According to DFT (r2SCAN), CsH₂P in Cm, no. 8 has a mean P-site bond distance (CN = 2) of 1.431 Å.
At the r2SCAN+D4 level, CdZn4SeTe4 in R3m (+2.4% biaxial strain in the (10-10) plane) shows a strain energy per atom of 8.972 meV/atom and a mean in-plane normal stress in the tension-positive convention of 2.080 GPa.
At the DFT (r2SCAN) level, Ta₂C in P-31m, no. 162 shows a V/N of 14 Å3/atom. In experiments on Ta2C (P-3m1), the volume is 13.77 Å³/atom (293 K, diffraction).
At the r2SCAN+rVV10 level, Pb2AlNbO6 in P4/mmm shows a hole conductivity effective mass (directional harmonic mean) of 0.472 m_0.